Computed values

Task: estimate the GGA-PBE result for the (100) surface of InAl6 (space group C2/m) (14.2 Å film).
Answer: work function 3.80 eV

Task: estimate the HSE06@PBE result for the (110) surface of Li3PS2Se2 (space group Fmm2) (8.7 Å film) (remark: doubtful: the step to a band edge, which was taken from another method's bands, may not hold here).
Answer: theoretical smallest direct gap 3.373 eV

Q: What does r²SCAN give for the indium gallium arsenide In₄GaAs₅ (space group Imm2, orthorhombic)?
A: The volume is 27.3 Å³ per atom.

Q: What does GGA-PBEsol give for Rb2AgInBr6 (space group Fm-3m)?
A: The lattice constant a is 10.86 Å, the density is 4.530 g/cm³, the mean distance to the nearest neighbour is 2.921 Å and the mean distance from Br to its 2 nearest neighbours is 2.714 Å.

Q: What does GGA-PBE give for the (110) facet of yttrium indium nitride YInN₂ (space group P4/mmm, tetragonal) (d_slab = 4.8 Å)?
A: The work function is 3.54 eV.

Task: estimate the GGA-PBEsol result for hexagonal Ag₂O (space group P-3m1, trigonal).
Answer: volume 13.7 Å³ per atom
When Ag2O (Pn-3m) is measured, the volume is 17.50 Å³/atom (diffraction).

Q: What does HSEsol give for a sheet of ZrTiSeO5 (remark: doubtful)?
A: The electron affinity is 5.52 eV.

Task: estimate the PET-OMat-S (machine-learned potential) result for the (010) facet of titanium niobium silicide TiNbSi₄ (space group Amm2, orthorhombic) (d_slab = 3.6 Å).
Answer: surface energy 1.96 J/m²

Q: What does r²SCAN give for delta′-Ti₂N (100) (space group I4₁/amd, tetragonal) (d_slab = 4.1 Å)?
A: The surface energy is 1.95 J/m².

Q: What does HSE give for alpha-AlH₃ (11-20) (d_slab = 11.0 Å)?
A: The electron affinity is 4.16 eV.

Task: estimate the DFT-LDA result for the hafnium zirconium molybdenum nitride Hf₃ZrMo₂N₆ (space group R3, rhombohedral).
Answer: density of states within about 0.4 eV of the Fermi level 0.446 states/eV per atom

Q: What does PBE+U give for hexagonal ZnSe (10-10) (d_slab = 6.9 Å)?
A: The theoretical smallest direct gap is 2.201 eV.
As measured, bulk ZnSe (wurtzite, P63mc) has a band gap of 2.8 eV.

Q: What does GGA-PBEsol give for a neutral missing aluminum atom in scandium gallium aluminum oxide Sc₂GaAlO₆ (space group R3, rhombohedral) (supercell of 40 atoms) (remark: doubtful)?
A: The net spin moment of the cell is 3 μB and the largest spin moment on one atom is 0.331 μB.

Q: What does HSE give for an atomically thin sheet of Sn₂S₃Se (space group Cm, monoclinic) (2 layers thick)?
A: The electron affinity is 5.05 eV.

Q: What does DFT-LDA give for cubic GaSb (110) (d_slab = 4.3 Å)?
A: The ionization potential is 4.93 eV.
Experimentally, the (110) surface of GaSb (F-43m) has an ionisation energy of 4.76 eV (single crystal, (110) face, photoelectric threshold).

Task: estimate the r²SCAN result for a bismuth atom occupying a tin lattice site (site 1 of 2) in ottemannite Sn₂S₃ (space group Pnma, orthorhombic) (6.25% Bi-doped).
Answer: theoretical widest gap near the Fermi level 0.908 eV and theoretical gap between filled and empty levels 0.000 eV
Measurements on undoped Sn2S3 (Pnma) find a band gap of 1.1 eV (single crystal, XPS and inverse photoemission).

Q: What does GGA-PBEsol give for a tellurium atom occupying an antimony lattice site in hafnium cobalt iridium antimonide Hf₄CoIr₃Sb₄ (space group P-43m, cubic) (1 out of 8)?
A: The substitution energy is 1.23 eV.

Task: estimate the GGA-PBE result for Hf₄ZrNbC₂N₄ (space group Amm2, orthorhombic) (remark: doubtful: it includes the strain energy of another functional's geometry).
Answer: energy of formation -1.47 eV per atom

Task: estimate the GGA-PBEsol result for the cadmium indium gallium oxide Cd₂InGa₃O₈ (space group R-3m, rhombohedral).
Answer: theoretical band gap 1.33 eV

Task: estimate the HSE03 result for In₂Ga₂SSe₃ (space group P3m1, trigonal) (+1% biaxial strain in the (0001) plane, indexed on the ordered cell).
Answer: theoretical widest gap near the Fermi level 0.802 eV and theoretical gap between filled and empty levels 0.802 eV

Q: What does r²SCAN give for löllingite (FeAs₂)?
A: The theoretical widest gap near the Fermi level is 0.490 eV and the theoretical gap between filled and empty levels is 0.490 eV.
When FeAs2 (Pnnm) is measured, the band gap is 0.22 eV.

Task: estimate the GGA-PBE result for an antimony atom occupying an indium lattice site in damiaoite (PtIn₂) (1 out of 16).
Answer: substitution energy 0.17 eV

Q: What does LDA (VWN) give for L10 TiAl (110) (d_slab = 10.0 Å) (remark: doubtful: it includes the strain energy of another functional's geometry)?
A: The surface energy is 1.90 J/m².

Q: What does r²SCAN give for C substituting for N (next to 6 Sc) in Sc4InN5 (space group C2/m) (1 in 15)?
A: The substitution energy is 4.15 eV.

Q: What does r2SCAN+D3(BJ) give for the tantalum tin sulfide TaSnS₄ (space group P2/m, monoclinic)?
A: The density of states within about 0.2 eV of the Fermi level is 0.409 states/eV per atom.

Q: What does optB88-vdW give for CrOCl (space group Pmmn, orthorhombic)?
A: The largest spin moment on one atom is 2.793 μB.

Q: What does r²SCAN give for a carbon atom occupying a phosphorus lattice site in In₄SbP₃ (space group P-43m, cubic) (1 out of 12)?
A: The lattice constant a is 6.011 Å, the mean distance from the doped site to its 4 nearest neighbours is 2.231 Å and the change in volume per atom is -2.767 %.

Task: estimate the optB88-vdW result for NdRh2Si2 (space group I4/mmm).
Answer: density of states within about 0.2 eV of the Fermi level 0.475 states/eV per atom

Task: estimate the GGA-PBEsol result for Pt2GeSi (space group Pmma).
Answer: lattice constant a 4.904 Å, lattice constant b 4.908 Å and lattice constant c 5.001 Å

Q: What does r²SCAN give for the magnesium indium aluminum oxide Mg₂InAl₃O₈ (space group Cm, monoclinic)?
A: The hole mass (harmonic mean over directions) is 3.667 m_e.

Q: What does revPBE give for the (010) facet of Co-Ni-Al compound CoNiAl₂ (space group Pmc2₁, orthorhombic) (d_slab = 14.8 Å) (remark: doubtful: it includes the strain energy of another functional's geometry)?
A: The surface energy is 2.08 J/m².

Task: estimate the GGA-PBE result for the yttrium cobalt boride YCo₂B₂ (space group I4/mmm, tetragonal).
Answer: density of states within about 0.4 eV of the Fermi level 0.382 states/eV per atom